DFT results

At the WC level, ordered Sc$_{0.75}$In$_{0.25}$N [R-3m] (uniaxial [0001] strain of +2.4%) shows a hole effective mass m$_{h}$* harmonically averaged over directions of 0.404 m0.
At the MACE-MPA-0+D3(BJ) (machine-learned potential) level, CdCl2-type nickelous chloride [R-3m] (under biaxial strain of -1.5% in the (0001) plane) shows a mean atomic volume of 20 Å³/atom. Measurements on unstrained NiCl2 (R-3m) find a volume of 20.31 Å³/atom (diffraction).
According to PBE, ordered Ta$_{0.5}$Nb$_{0.5}$N [Imm2] has a compression modulus of 325 GPa.
At the mBJ level, YScAlN$_{3}$ [Imm2] (under biaxial strain of +3.6% in the (001) plane) shows a calculated E$_{g}$ of 1.5 eV.
According to PET-OMat-S (machine-learned potential), Mo$_{2}$Cr$_{2}$CN$_{3}$ [P3m1] has a G$_{VRH}$ of 205.6 GPa, a VRH Young's modulus of 506.0 GPa, an elastic constant C$_{11}$ of 528.8 GPa, an elastic constant C$_{12}$ of 159.9 GPa, an elastic constant C$_{13}$ of 185.1 GPa and an elastic constant C$_{33}$ of 737.0 GPa.
At the PBEsol level, ordered Pt$_{2}$Si$_{0.25}$Ge$_{0.75}$ [P-6m2] (under an applied pressure of 2.5 GPa) shows a density of states within about 0.4 eV of the Fermi energy of 0.448 states/eV per atom.
At the MACE-MPA-0 (machine-learned potential) level, YSc$_{2}$Al$_{3}$N$_{6}$ [Cm] shows a G$_{VRH}$ of 48.34 GPa, a VRH Young's modulus of 131.5 GPa, a Poisson's ratio (Voigt–Reuss–Hill average) of 0.360, a polycrystalline longitudinal elastic wave velocity v$_{l}$ of 7.822 km s⁻¹, a polycrystalline shear wave velocity of 3.660 km s⁻¹ and a Debye temperature Θ$_{D}$ from the average sound velocity of 519.3 K.
According to PBE, MgCdZnO$_{3}$ [P3m1] (under biaxial strain of -1% in the (0001) plane) has a calculated E$_{g}$ of 1.2 eV.
According to PBEsol, manganese monotelluride (MnTe) [P6$_{3}$/mmc] (under biaxial strain of +1.5% in the (11-20) plane) (remark: doubtful) has a density of states within about 0.2 eV of the Fermi energy of 0.348 states/eV per atom.
At the LDA level, TiGaCl$_{6}$ [R3] shows a magnetic moment per atom of 0.1 μB per atom.
At the PBE level, a freestanding sheet of ordered VCl$_{1.5}$Br$_{1.5}$ (cell parameters taken from Ti$_{2}$Cl$_{3}$Br$_{3}$) shows a maximum site-projected spin moment of 1.760 Bohr magnetons.
At the PBE level, Sr6SiGeO2 [Pmma] (remark: doubtful: the gap is so narrow that the bands may be inverted) shows an effective mass of electrons of 0.10 m0.
At the LDA level, tungsten mononitride (WN) [P6$_{3}$mc] (under biaxial strain of +4.5% in the (0001) plane) shows a density of states within about 0.2 eV of the Fermi energy of 0.755 states/eV per atom and a Fermi velocity averaged over the Fermi surface of 3.515 10⁵ m/s.
According to GFN1-xTB (tight binding), 1T-niobium(IV) selenide [P-3m1] (under biaxial strain of -1.5% in the (0001) plane) (remark: without LO-TO splitting) has a top zone-centre optical mode of 282 cm⁻¹.
According to PBE+U, LiCa$_{2}$LaTi$_{4}$O$_{12}$ [I4/mmm] (under an applied pressure of 16 GPa) (remark: doubtful) has a hole effective mass m$_{h}$* harmonically averaged over directions of 1.786 m0.
According to PBEsol, TaMn2 [P63/mmc] (+1.6% biaxial strain in the (0001) plane, other dimensions held) has a density of states within about 0.4 eV of the Fermi energy of 1.469 states/eV per atom, an E$_{strained}$ − E$_{unstrained}$ of 12.54 meV/atom and an average in-plane stress (tensile positive) of 9.518 GPa.